Computed values

In experiments on unstrained Cs2MgH4 (Pnma), the volume is 23.59 Å³/atom (diffraction). SevenNet-l3i5+D3(BJ) (machine-learned potential) gives Cs2MgH4 [I4/mmm] (+0.8% uniaxial strain along [100]) a mean atomic volume of 19.1 Å³/atom.
MS2 gives cubic LiHfIrGe [F-43m] a calculated E_g (direct) of 1.708 eV.
GGA-PBEsol gives rhombohedral Ca3Zn3BiSb2H3 [R3] a mean electronic dielectric constant ε_∞ of 13.41 and a directionally averaged long-wavelength refractive index of 3.663.
GGA-PBEsol gives orthorhombic Ca2PdCuN2 [Pmmm] (remark: doubtful: it relaxed to a cell whose proportions differ from the given one's by over 8%) a polycrystalline longitudinal sound velocity of 5.893 km/s, a speed of sound (shear waves, polycrystal) of 3.205 km/s and a Debye temperature derived from elastic moduli of 426.7 K.
WC predicts that trigonal Li2BaS2 [P-3m1] has a calculated electronic band gap of 2.75 eV.
LDA gives Zr2AgCu [P4mm] an E_form of -0.13 eV/atom.
N12 gives monoclinic Cu2ZnGeS3Te [Cm] (+3% shear strain between [001] and [010]) a strain energy of 2.112 meV atom⁻¹ and a stress in shear of 1.118 GPa.
EAM (force field) predicts that orthorhombic Co4CuAgAl2 [Cmmm] (+1.5% biaxial strain in the (001) plane) has a lowest zone-center optical phonon frequency (negative if imaginary) of 65.36 cm-1.
r²SCAN predicts that ZrTiV4Mo6 [C2/m] has a mean nearest-neighbour (NN) distance of titanium for a coordination number of 8 of 2.742 Å and a mean nearest-neighbour (NN) distance of zirconium for a coordination number of 8 of 2.753 Å.
When ZnSe (F-43m) at ambient pressure is measured, the volume is 22.76 Å³/atom (diffraction). N12-SX predicts that zinc-blende ZnSe (at 0.5 GPa) has a mean atomic volume of 22.7 Å³/atom.
OFR2 gives trigonal C2GeSi9 [P3m1] an electronic density of states near the Fermi level (within about 0.4 eV) of 0.105 states/eV per atom.
MEAM (force field) gives cubic MnCo [Pm-3m] (+3.6% biaxial strain in the (110) plane, other dimensions held) a lowest zone-center optical phonon frequency (negative if imaginary) of 188.6 cm-1.